Simulation summary

formula, space group, theory, mean atomic volume [Å³/atom], experiment
monoclinic MgInAl, C2/m, DFT-r2SCAN, 21, -
monoclinic Dy(NO3)3, P21/c, r2SCAN+rVV10, 12, -
orthorhombic RbGdZnSe3, Cmcm, r2SCAN+rVV10, 28, -
tetragonal ordered Fe3Sn0.5Si0.5, P4/mmm, DFT-r2SCAN, 13, -
orthorhombic La2Pd5Cu5, Pmmm, DFT-r2SCAN, 17, -
K2AgPbF6, P21/c, DFT-r2SCAN, 18, -
monoclinic C6H18I2N2, P21/c, r2SCAN+rVV10, 10, "volume 10.96 Å³/atom (295 K, diffraction)"
monoclinic Ti4Cu2In5, P2/m, DFT-r2SCAN, 18, -
rhombohedral Ca2Mg3Al, R-3m, DFT-r2SCAN, 26, -
orthorhombic TlBa2AcO5, Cmc21, DFT-r2SCAN, 20, -
tetragonal LaCu2SiP, I4mm, DFT-r2SCAN, 17, -
Y4Nb2Sn3C3, C2/c, DFT-r2SCAN, 20, -
orthorhombic Pb2BiVO6, Pnma, DFT-r2SCAN, 17, Pb2BiVO6 (Pc): volume 16.36 Å³/atom (diffraction)
orthorhombic LiGd2AsS2, Immm, DFT-r2SCAN, 23, -
orthorhombic Cs2TiOF4, Cmcm, DFT-r2SCAN, 21, -
hexagonal Mg2Pd6Te, P-62m, DFT-r2SCAN, 16, -
orthorhombic TaRhPt2, Amm2, DFT-r2SCAN, 15, -
orthorhombic HfCo5P2, Immm, DFT-r2SCAN, 12, -
orthorhombic MnPtSi, Pnma, DFT-r2SCAN, 14, -
monoclinic CsLiSnS2, C2/m, r2SCAN+rVV10, 28, -
W2AlGe3, P4mm, DFT-r2SCAN, 15, -
monoclinic NaLiNi(PO4)F, P21/c, r2SCAN+U, 11, "volume 10.54 Å³/atom (293 K, diffraction)"
orthorhombic LiAgSnCl4, Imma, r2SCAN+rVV10, 25, -
tetragonal Na2InAlS4, I-4, r2SCAN+rVV10, 24, -
tetragonal HfTiCo2Ir2Zn2, P-4m2, DFT-r2SCAN, 14, -
Y2Fe5B4, Fmmm, DFT-r2SCAN, 12, -
Y2CP, P1, DFT-r2SCAN, 19, -
ScZr14Ti, Amm2, DFT-r2SCAN, 23, -
Rb3UPu2S6, C2/m, r2SCAN+rVV10, 28, -
orthorhombic Ce4ON3, Cmmm, DFT-r2SCAN, 16, -
trigonal AcBeGeH, P3m1, DFT-r2SCAN, 18, -
triclinic C10H21NO7Zn, P-1, r2SCAN+rVV10, 8, -